DyAlCO (space group R3̄m), NM calculation by r2SCAN => D_calc 6.77 g/cm^3
YMn6Ge6 (space group P6/mmm) by r2SCAN => max. atomic moment 2.46 Bohr magnetons, volume magnetization μ_0M 0.00 T, absolute DOS spin polarization at E_F 0.00 %, energy by which FM order is favored over the best competing order -18 meV per magnetic atom [experimental value: ordered moment = 1.98 μB (for Mn, 2 K, neutron diffraction)]
BeCdSi₂P₄ (space group I4̄) by HSE06 => ΔH_f -0.3 eV per atom
NaNbO₃ (space group R3c) by r2SCANh => ε_∞ 4.47, wavenumber of the lowest optical phonon at the Γ point 103 1/cm, highest zone-centre vibrational frequency including the LO shift 935 1/cm
tetradymite (Bi₂Te₂S) (space group R3̄m), temperature: 600, carriers: holes, doping: 19 by phonons at Γ and the response to a field (r2SCAN+rVV10) => static dielectric constant ε_s (AMSET input) 59.8, polar phonon effective energy ħω_eff 23 meV
LaAu₄Sn₁₂ (space group Im3̄) by Eliashberg theory (on r2SCAN's linear response, with PBEsol's spin-orbit correction) => λ_ep⟨(ħω)²⟩ in r²SCAN, including any correction for spin–orbit coupling 51 meV², logarithmic moment ω_log of the Eliashberg spectral function at the r2SCAN level, after any spin-orbit correction 7.5 meV
magnesite (MgCO₃), (101̄4)-oriented surface by r2SCAN+rVV10 => surface formation energy 0.8 J/m²
Ce₆NbO₁₂ (space group R3̄) by r2SCAN (remark: without scattering by electrons or spins; metallic, and in good metals electrons carry most of the heat; the lattice part leaves out scattering by electrons, so may be too high) => κ_lat along the a axis at room temperature from the phonon Boltzmann equation in r2SCAN 4.67 W/m-K, phonon thermal conductivity along b at room temperature from r²SCAN Boltzmann transport calculations 4.67 W/m-K, c-axis phonon thermal conductivity κ_ph at room temperature (Boltzmann transport equation, r²SCAN meta-GGA) 5.63 W/m-K, mean κ_lat at room temperature with no phonon–isotope scattering (r2SCAN phonon BTE) 4.99 W/m-K, largest eigenvalue of κ_lat (r2SCAN, phonon BTE, T = 300 K) 5.63 W/m-K
ErGeH (space group Cmcm) by r2SCAN+rVV10 => V/N 15 Å³ per atom
Ho3N2 (space group R-3m), no spin by r2SCAN => D_calc 9.70 g/cm^3, N(E_F) 0.507 per eV per atom
Sc₄Pb₂C (space group I4/mmm) by r2SCAN => D_calc 6.66 g/cm^3, decomposition energy (negative if stable) -20 meV/atom, cohesive energy 4.96 eV per atom, N(E_F) 0.08 per eV per atom
cubic perovskite BaZrO₃ by r2SCAN => ΔH_f -3.6 eV per atom [experimental value: formation enthalpy = -1780 kJ/mol, or -3.689 eV/atom (298 K, Barin's thermochemical tables)]